Calculated properties

Within r2SCAN meta-GGA, β-mercury diiodate (remark: without LO-TO splitting) is found to have a highest phonon wavenumber at q = 0 (without LO–TO splitting) of 792 1/cm. Within r2SCAN meta-GGA, rhombohedral KPd2O3 (R-3m) (remark: without LO-TO splitting) is found to have a highest phonon wavenumber at q = 0 (without LO–TO splitting) of 552 1/cm. Within r2SCAN meta-GGA, pyrite FeS2 (Pa-3) (remark: without LO-TO splitting) is found to have a highest phonon wavenumber at q = 0 (without LO–TO splitting) of 448 1/cm. Experimentally, it has a highest zone-centre phonon of 430 cm⁻¹ (pyrite, cubic, single crystal, 300 K, micro-Raman). monoclinic RbKWO4 (C2/m) was studied in r2SCAN meta-GGA (remark: without LO-TO splitting), where its highest phonon wavenumber at q = 0 (without LO–TO splitting) equals 940 1/cm.